| formula | space group | case | functional | atomic volume [Å3/atom] | experimental value |
|---|---|---|---|---|---|
| Sb1.75Rh0.25Te3 | R-3m | random-alloy phase | r2SCAN+rVV10 | 32 | - |
| SrSi7P10 | P1 | - | DFT (r2SCAN) | 20 | - |
| Nb0.5Zr0.5B2 | P6/mmm | random-alloy phase | DFT (r2SCAN) | 10 | - |
| Sc0.5Y0.5Ge | Cmcm | random alloy | DFT (r2SCAN) | 21 | - |
| Ge0.938Zn0.062Se | Pnma | random alloy | r2SCAN+rVV10 | 24 | - |
| Cr2.25Nb0.75B4 | Immm | random alloy | DFT (r2SCAN) | 9 | - |
| Bi2Sb6Te9 | R-3m | random alloy | r2SCAN+rVV10 | 33 | - |
| Al1.875Lu0.125O3 | R-3c | random-alloy phase | DFT (r2SCAN) | 9 | - |
| Ba4Te3 | R-3m | - | r2SCAN+rVV10 | 48 | - |
| V3Mg2O8 | C2/m | - | r2SCAN+U | 10 | - |
| Cr0.75Zr0.25B2 | P6/mmm | random alloy | DFT (r2SCAN) | 9 | - |
| Mo0.629W0.371Se2 | R3m | random-alloy phase | r2SCAN+rVV10 | 21 | - |
| Magnéli phase V5O9 | - | - | DFT (r2SCAN) | 10 | volume = 10.00 Å³/atom (diffraction) |
| Fe0.5Sc0.5F3 | R-3c | random-alloy phase | r2SCAN+U | 14 | - |
| Al8ZrC7 | R-3m | - | DFT (r2SCAN) | 12 | - |
| SnNi2BiO6 | R3 | - | DFT (r2SCAN) | 12 | - |